When the Mn$_5$Nb$_4$Zr(101) surface (space group P4/mmm) (t$_{film}$ = 6.0 Å) is calculated with PET-OMat-S (machine-learned potential), the γ$_{surf}$ is 2.57 J/m2.

When AuNaSe$_2$ (space group P2$_1$/c) is calculated with r2SCAN, the length of lattice vector a is 7.007 Å, the unit cell dimension b is 8.466 Å, the unit cell dimension c is 6.780 Å, the crystallographic density D$_x$ is 6.456 g/cm³, the nearest-neighbor distance averaged over all atoms is 2.601 Å and the conventional unit cell angle β is 104.8 deg. Experiment gives it a = 6.991, c = 6.724 Å (single crystal, 296 K, single-crystal X-ray diffraction, on the paper's own axes).

We ran r2SCAN on the Zn$_2$BeSe$_2$Te(11$\bar{2}$0) surface (space group P3m1) (t$_{film}$ = 8.0 Å) and found that its γ$_{surf}$ is 0.41 J/m2.

We ran PBEsol on Sc$_5$AsSe$_4$ (space group Immm) and found that its calculated E$_g$ is 0.00 eV.

When a slab cut parallel to the (110) plane of CuRhYLa (film thickness ~10 Å) is calculated with HSE06 (remark: doubtful), the electronic density of states near the Fermi level (within about 0.2 eV) is 0.661 states/eV per atom.

When a Co substitutional (Co$_{Sn}$) in gray tin (tin) (sublattice concentration 1/32) is calculated with r2SCAN (remark: doubtful), the electronic density of states near the Fermi level (within about 0.4 eV) is 0.211 states/eV per atom, the degree of spin polarisation around E$_F$ is 27.49 % and the net spin magnetisation per cell is 2.088 μB.

When a sheet of SbSeCl (space group P63mc) (3 layers) is calculated with rVV10, the cleaving energy is 0.42 J/m2.

When Al substituting for B in LaBS3 (space group C2/m) (1 in 8) is calculated with HSE06, the energy of substitution is -1.43 eV.

When La3Cu4P4O2 (space group I4/mmm) is calculated with PBEsol, the average volume per atom is 16.3 Å^3/atom.

We ran PET-MAD-S 1.6 (machine-learned potential) on SrPdAuSi2 (space group I-4m2) and found that its elastic stiffness constant C$_{44}$ is 57.65 GPa, its ν$_{VRH}$ is 0.289, its polycrystalline longitudinal elastic wave velocity v$_l$ is 4.372 km s⁻¹, its shear sound speed (polycrystalline) is 2.383 km s⁻¹ and its Debye temperature from elastic wave velocities is 296.1 K.

When Sn$_2$Ag$_4$Au$_3$ (space group C2/m) is calculated with PBEsol, the electronic density of states near the Fermi level (within about 0.2 eV) is 0.322 states/eV per atom, the G$_{Hill}$ is 24.18 GPa, the polycrystalline Young's modulus (Hill) is 67.78 GPa, the ν$_{VRH}$ is 0.402, the polycrystalline longitudinal elastic wave velocity v$_l$ is 3.381 km s⁻¹ and the shear sound speed (polycrystalline) is 1.372 km s⁻¹.

We ran MS2 on Li substituting for Sc in rock-salt ScS (space group Fm-3m) (12.5% Li) and found that its electronic density of states near the Fermi level (within about 0.4 eV) is 0.439 states/eV per atom.